shcherbinaite (V2O5), [010]–[100] shear strain: +1.5% by HSE06 hybrid DFT => calculated direct band gap 3.741 eV [experiment: unstrained V2O5 (Pmmn): smallest direct gap 2.3 eV (powder, diffuse reflectance)]
BeHgZnS3 (Imm2) by r2SCAN+D4 => mean atomic volume 19.4 Å³ per atom